ScGe2SbS5 in P3m1, freestanding sheet, 1 layer by r²SCAN+rVV10 -> cleavage energy 0.36 J/m2
rutile-type magnesium fluoride, (001) surface plane, 6.2 Å film by PBE0@PBE -> calculated band gap 9.14 eV [experimental value: bulk MgF2 (P42/mnm): band gap = 12.0 eV]
LiC6 in P6/mmm, (10-10) surface, 7.5 Å film by DFT (PBEsol) -> surface energy 4.05 J/m2
ScInGa2Al4O12 in P1 by DFT (PBEsol) (remark: doubtful) -> hole mass (harmonic mean over directions) 4.275 m_e
InAl5P6 in P3m1, neutral Al monovacancy (VAl) (site 1 of 5), 48-atom cell by DFT (PBEsol) (remark: doubtful: the moment doesn't fit the electron count, so bands are partly filled on this k-mesh) -> net spin moment of the cell 0.780 μB, largest spin moment on one atom 0.092 μB
manganese sulfide in R-3m, N dopant on a S site (NS), 1 in 14 by DFT (PBEsol) -> calculated widest gap near the Fermi level 0.518 eV, calculated gap between filled and empty levels 0.000 eV
MgCdSe2 in R-3m, (11-20) surface, 5.9 Å film by DFT (PBEsol) -> calculated band gap 0.00 eV
KRb2Ti3P3Br6 in P-62m by SevenNet-l3i5 (machine-learned potential) -> shear modulus (Hill average) 9.71 GPa, Young's modulus (Hill average) 26.72 GPa, highest zone-centre vibration of the computed cell 305.5 cm⁻¹, energy of mixing from RbTiPBr2 and KTiPBr2 in the P-6m2 structure 1.118 meV/atom, Poisson's ratio (Hill average) 0.376
NiCuAl2 in P4/mmm, (110) surface plane, 8.2 Å film by PW91 (remark: doubtful: it includes the strain energy of another functional's geometry) -> surface energy 1.19 J/m2
PbCaTi2O6 in Pmm2 by DFT (PBEsol) -> lattice constant a 3.758 Å, lattice constant b 7.596 Å
zirconium digermanide in Cmcm, (001) surface plane, 5.7 Å film by DFT (PBEsol) -> surface energy 1.54 J/m2
MgZrRuGa in F-43m, (110) surface plane, 4.5 Å film by DFT (PBEsol) -> density of states within about 0.2 eV of the Fermi level 1.295 states/eV per atom
Cd2Hg2SeTe3 in R3m, (11-20) surface, 6.9 Å film by DFT (r2SCAN) -> mean distance to the nearest neighbour 2.726 Å, distance between the film's outermost nuclei 5.041 Å, shortest distance between two atoms 2.597 Å
ScSbSe2Te in R3m, neutral Se antisite on the Te site (SeTe) (next to 3 Sb), 30-atom cell by PBE+D3(BJ) -> mean outward shift of the defect site's first shell of neighbours -0.041 Å, largest shift of a host atom 0.042 Å
Ca12N4AsP3 in Pm by DFT (PBEsol) -> formation energy -1.15 eV/atom
indium monotelluride in R3m, freestanding sheet, 2 layers by hybrid DFT (HSE06) -> calculated band gap 1.61 eV [experimental value: InTe (P63/mmc): band gap = 1.8 eV (film, 2 layers, scanning tunnelling spectroscopy)]
TiPdSi2 in Pmc21, (010) surface plane, 9.5 Å film by optB88-vdW -> density of states within about 0.2 eV of the Fermi level 0.542 states/eV per atom
Ge2N2O in Cmc21, (010) surface plane, 11.7 Å film by HSE06@PBE -> electron affinity 4.62 eV
NaO4I in C2/c, F dopant on an O site (FO), 1 in 16 by HSE06@PBE -> calculated gap between filled and empty levels 1.535 eV, net spin moment of the cell 1 μB, largest spin moment on one atom 0.153 μB
Ta2Mo in Fmmm, (001) surface, 6.8 Å film by DFT (PBE) -> calculated band gap 0.00 eV
gallium phosphide, (110) surface plane, 7.7 Å film by MACE-MPA-0 (machine-learned potential) -> surface energy 0.72 J/m2 [experimental value: surface energy = 1.9 J/m² (zinc-blende, (110) face)]
BiInSe2Te in R3m, freestanding sheet, 2 layers by r²SCAN+D4 (remark: doubtful) -> electron affinity 4.98 eV
A15 tungsten by EAM (force field) -> volume 15.2 Å³/atom [experimental value: volume = 16.42 Å³/atom (diffraction)]
diamond cubic Si in Fd-3m, (110) surface, 17.4 Å film, hydrogen-capped by DFT-LDA -> ionization potential 4.75 eV